Calculated properties

Q: What does PBE give for Cu3Se2Te (space group P3m1)?
A: The density of states within about 0.4 eV of the Fermi level is 0.346 states/eV per atom.

Q: What does SevenNet-0 (machine-learned potential) give for Te (tellurium) (space group #221) (at 1 GPa)?
A: The volume is 32 Å³ per atom.
In experiments on Te (P3121) at ambient pressure, the volume is 33.94 Å³/atom (diffraction).

Q: What does PBE give for Cd₂SSe (space group #160) ((0001) biaxial strain, ε = +1%)?
A: The mean electron mass is 0.08 electron masses.

Q: What does PBE give for Fe₅CoSe₆ (space group #164) (uniaxially strained by +0.75% along [112̄0])?
A: The lattice constant a is 3.802 Å, the lattice constant c is 15.13 Å, the density is 7.084 g/cm³, the mean distance to the nearest neighbour is 2.484 Å, the shortest distance from Se to its first shell of neighbours is 2.498 Å and the longest distance from Se to its first shell of neighbours is 2.595 Å.

Task: estimate the PBE result for InGaAl₂O₆ (space group #146).
Answer: calculated smallest direct gap 3.123 eV

Q: What does PBEsol give for Si₃GeO₈ (space group #148) ((0001) biaxial strain, ε = +3%)?
A: The volume is 8 Å³ per atom.

Q: What does LDA give for Ag₂InGaTe₄ (space group #39)?
A: The energy of formation is -0.2 eV per atom.

Q: What does PBE give for HfSiO₄ (hafnium silicate) (space group #65)?
A: The mean electron mass is 0.51 electron masses.

Q: What does r2SCAN give for Al₃AsSb₂ (space group #119)?
A: The mean electron mass is 0.18 electron masses.

Q: What does PBE give for In₂AsP (space group #115) (uniaxially strained by +1% along [001])?
A: The lowest optical phonon at the zone centre (negative if imaginary) is 58.30 cm⁻¹.

Task: estimate the MACE-MPA-0 (machine-learned potential) result for VB2 (space group P63/mmc).
Answer: volume 8 Å³ per atom
Experiment gives VB2 (P6/mmm) a volume of 7.93 Å³/atom (295 K, diffraction).

Task: estimate the PET-OMat-S (machine-learned potential) result for YZn₄Al₈ (space group #139).
Answer: volume 17 Å³ per atom